DFT results

Formula & Space group & Case & Method & Remark & Result & expt. \\
\hline
Cd3Se2Te & P3m1 & ε_biax = +3% in the (0001) plane, all other strains zero & bond-order (force field) & - & lowest ω_opt(Γ) (< 0 if imaginary) 47.65 cm^-1 & - \\
Sc5InN6 & P2/m & +1.6% biaxial strain in the (001) plane & DFT-PBEsol & - & lattice parameter a 5.596 Å; lattice parameter b 3.237 Å; c-axis lattice parameter 7.719 Å; theoretical density 5.031 g/cm^3; mean nearest-neighbour (NN) spacing 2.241 Å; shortest N nearest-neighbour distance 2.206 Å & - \\
Pb2FeNbO6 & P4/mmm & - & RPBE & - & average DOS within approximately ±0.2 eV of the Fermi level 0.239 states/eV per atom; spin polarisation near the Fermi level -48.06 %; highest spin magnetic moment among all atomic sites 3.666 Bohr magnetons & PbFe0.5Nb0.5O3 (alloy, rhombohedral perovskite, R3): ordered moment = 0.8 μB (polycrystal, for Fe, 77 K, neutron diffraction) \\
orthorhombic SiP2 & Pbam & +1.5% shear strain between [010] and [001] & r2SCAN+D3(BJ) & - & CBM effective mass 0.32 m_0 & - \\
HfSn2SiO8 & Cmmm & under biaxial strain of -1.5% in the (001) plane & DFT-PBE & - & calculated bandgap energy 1.80 eV & - \\
WZrS2Te2 & P-6m2 & - & rVV10 & - & formation enthalpy -0.61 eV/atom & - \\
Na2Be3S4 & P-6m2 & under biaxial strain of +1.2% in the (0001) plane & DFT-PBEsol & - & CBM effective mass 0.57 m_0 & - \\
Hf2ZrNbO8 & P-42m & - & AM05 & - & calculated bandgap energy 0.00 eV & - \\
InScN2 & C2/m & - & PET-OMAD-S (machine-learned potential) & - & formation enthalpy -0.92 eV/atom & - \\
HfSSe & P3m1 & - & GLLB-SC & - & calculated lowest direct band-gap energy E_dir 2.376 eV & - \\
ZrSi2 & Cmcm & - & DFT-PBE & - & theoretical density 4.854 g/cm^3; mean nearest-neighbour (NN) spacing 2.584 Å; lattice parameter a 3.705 Å; c-axis lattice parameter 3.680 Å; mean distance between the zirconium site and the 10 closest atoms 2.817 Å & density = 4860 kg/m³ (orthorhombic), a = 3.72, b = 14.76, c = 3.67 Å (diffraction, on the paper's own axes) \\
In3TeSeS & Cm & at 3 gigapascals & r2SCAN+D3(BJ) & - & first-shell In bond distance (max.) 2.793 Å; ΔV/V -9.637 % & - \\
Na3LiBr4 & P-43m & - & vdW-DF & - & bulk modulus B 15 GPa & - \\
w-BN & P63mc & under biaxial strain of +1.2% in the (0001) plane & PET-OMAD-S (machine-learned potential) & - & lowest ω_opt(Γ) (< 0 if imaginary) 437.4 cm^-1 & - \\
Eu5Ag19B6 & P6/mmm & - & PBE+U & - & volume 18.7 Å^3/atom & - \\
PbSiGe2 & P-4m2 & -2% strain applied along the [110] axis & DFT-PBEsol & - & calculated bandgap energy 0.00 eV & - \\
PbGeTi2O6 & P4/mmm & - & MACE-MPA-0 (machine-learned potential) & - & lowest ω_opt(Γ) (< 0 if imaginary) -227.7 cm^-1 & - \\
BiSbI6 & - & ultrathin sheet & WC & - & electron affinity 3.90 eV & - \\
ZrCl3 & P63/mcm & under biaxial strain of +1.6% in the (0001) plane & r2SCAN+D3(BJ) & doubtful: the k-points may have missed a band edge, or a crossing of bands & average DOS within approximately ±0.2 eV of the Fermi level 0.059 states/eV per atom & - \\
B2 CoFe & Pm-3m & - & DFT-PBE & - & average DOS within approximately ±0.2 eV of the Fermi level 0.724 states/eV per atom; mean Fermi speed 3.877 10⁵ m/s; spin polarisation near the Fermi level -57.72 %; highest spin magnetic moment among all atomic sites 2.733 Bohr magnetons & ordered moment = 2.8 μB (for Fe, ordered alloy, approximate, neutron diffraction and magnetization) \\
defect chalcopyrite ZnAl2Se4 & - & -3% uniaxial deformation along [001], cell otherwise fixed & DFT-PBE & without LO-TO splitting & highest optical phonon frequency at Γ 365 cm^-1 & - \\
TaMo3S6Se2 & Pm & - & PBE+D3(BJ) & - & lattice parameter a 5.574 Å; lattice parameter b 3.220 Å; c-axis lattice parameter 12.20 Å; theoretical density 6.213 g/cm^3; mean nearest-neighbour (NN) spacing 2.432 Å; angle β between the conventional lattice vectors a and c 90.21 ° & - \\
Ge2VSbTe5 & P3m1 & under biaxial strain of -0.75% in the (0001) plane & rev-vdW-DF2 & - & lattice parameter a 4.129 Å; c-axis lattice parameter 16.78 Å; theoretical density 6.409 g/cm^3; mean nearest-neighbour (NN) spacing 2.867 Å; shortest V nearest-neighbour distance 2.758 Å; first-shell V bond distance (max.) 2.849 Å & - \\
SrHfZn6Ge3 & P-6 & under biaxial strain of -0.8% in the (0001) plane & DFT-PBEsol & - & volume 17.3 Å^3/atom & - \\